formula	space group	system	theory	remark	result	measured
strontium dichloride (SrCl2)	No. 58	(100) slab, 6.6 Å film	DFT-r2SCAN	-	electron affinity 1.94 eV	-
BiSb3S2Te4 (010)	No. 8	8.3 Å film	DFT-PBE	-	electron affinity 3.94 eV	-
PtSn4	Ccce	(110) surface, 5.6 Å film	r²SCAN+rVV10	-	density of states within about 0.2 eV of the Fermi level 0.385 states/eV per atom	-
PdCoOS	No. 160	-	LAK	-	density of states within about 0.4 eV of the Fermi level 0.245 states/eV per atom	-
BiSbSeTe2	No. 12	-	PET-MAD-S 1.6+D3(BJ) (machine-learned potential)	-	formation energy -0.29 eV per atom	-
CuPN2 (110)	No. 122	7.7 Å film	DFT-r2SCAN	-	ionization potential 5.70 eV	-
ThCr2Si2-type BaCo2As2	I4/mmm	-	DFT-PBE	-	lattice constant a 3.989 Å; lattice constant c 12.58 Å; density 6.720 g/cm³; mean distance to the nearest neighbour 2.550 Å; shortest distance between two atoms 2.331 Å	a = 3.958, c = 12.67 Å (ThCr2Si2-type tetragonal, x-ray diffraction)
Li2BaTa2O7	No. 139	-	PBE0	-	calculated widest gap near the Fermi level 4.389 eV; calculated gap between filled and empty levels 4.389 eV	-
MnP-type palladium monosilicide (001)	No. 62	12.4 Å film	DFT-PBE	-	mean distance to the nearest neighbour 2.448 Å; distance between the film's outermost nuclei 11.25 Å; shortest distance between two atoms 2.435 Å	-
MoGeSi	No. 107	-	WC	-	density of states within about 0.2 eV of the Fermi level 0.125 states/eV per atom	-
TiNiS2	No. 44	-	DFT-PBEsol	doubtful	density of states within about 0.2 eV of the Fermi level 0.331 states/eV per atom	-
Sc6VTe2	P-62m	-	r²SCAN+rVV10	-	density of states within about 0.4 eV of the Fermi level 0.666 states/eV per atom	-
PtNiSi2	Pmn21	Fe substituting for Ni, 1 in 8	PET-OMat-S (machine-learned potential)	-	substitution energy -0.02 eV	-
Si3CO8	No. 5	substitutional Al on the Si site (Al_{Si}) (site 2 of 2), 1 in 12	DFT-r2SCAN	-	net spin moment of the cell 0.999 μB; largest spin moment on one atom 0.174 μB	-
BiSb3SeTe5 (010)	No. 8	8.5 Å film	PET-OMAD-S (machine-learned potential)	-	surface energy 0.35 J/m²	-
ScCd3 (0001)	No. 194	12.0 Å film	WC	-	density of states within about 0.2 eV of the Fermi level 0.574 states/eV per atom	-
FeB-type LaSi	Pnma	(001) surface, 11.9 Å film	DFT (LDA)	-	surface energy 1.28 J/m²	-
Ge3Si	No. 115	-	HSE03	-	calculated band gap 0.78 eV	-
orthorhombic diantimony triselenide	No. 62	two-dimensional crystal, 1 layer	rev-vdW-DF2	-	electron affinity 4.60 eV	Sb2Se3 (Pnma): electron affinity = 4.15 eV
Ga4Te3S	No. 1	substitutional Si on the Ga site (Si_{Ga}) (site 4 of 4), 1 in 16	DFT (LDA)	doubtful: it includes the strain energy of another functional's geometry	substitution energy 1.27 eV	-
MgAg3 (100)	No. 139	4.1 Å film	DFT-PBE	doubtful: it includes the strain energy of another functional's geometry	surface energy 1.03 J/m²	-
LaCu2Ge2	No. 139	-	DFT-PBEsol	-	lattice constant a 4.170 Å; lattice constant c 10.07 Å	a = 4.265, c = 10.17 Å (CeAl2Ga2 type)
ZrSSe	No. 156	-	rev-vdW-DF2	-	volume 23.9 Å³ per atom	-
vanadium digermanide (VGe2)	No. 180	(0001) slab, 10.9 Å film	DFT-r2SCAN	-	net magnetic moment 0.32 μB per atom	-
MgZn5O6	P3m1	Al substituting for Zn (site 2 of 5), 1 in 15	MACE-MPA-0 (machine-learned potential)	-	substitution energy -2.87 eV	-
chalcopyrite CuGaSe2	I-42d	(110) surface, 5.9 Å film	DFT (LDA)	-	calculated smallest direct gap 0.887 eV	bulk CuGaSe2 (chalcopyrite, I-42d): band gap = 1.67 eV
PtSeTe	No. 156	neutral Pt vacancy (V_{Pt}), 27-atom cell, from the pure elements	MACE-MPA-0 (machine-learned potential)	doubtful: it relaxed to a cell whose proportions differ from the given one's by over 8%	formation energy 2.03 eV	-
trigonal elemental selenium	-	-	revPBE+D3(BJ)	-	mean electron effective mass 0.07 electron masses	-
tantalum disulphide (TaS2)	-	substitutional Nb on the Ta site (Nb_{Ta}) in a sheet, 8.33% Nb	RPBE	-	work function 5.15 eV	-
Al2SeS	-	substitutional P on the Se site (P_{Se}) in a sheet, 1 in 9	DFT-PBE	-	lattice constant a 3.686 Å; height between the outermost atoms 4.854 Å; mean distance from the doped site to its 3 nearest neighbours 2.316 Å; change in area per atom 0.396 %	-
CaZrAl2Pb2	I4mm	(100) surface, 8.5 Å film	DFT (LDA)	doubtful	density of states within about 0.2 eV of the Fermi level 0.705 states/eV per atom	-
Ru2Al3	No. 139	neutral Al vacancy (V_{Al}) (next to 9 Al and 5 Ru), 45-atom cell	DFT-PBEsol	-	density of states within about 0.4 eV of the Fermi level 0.388 states/eV per atom	-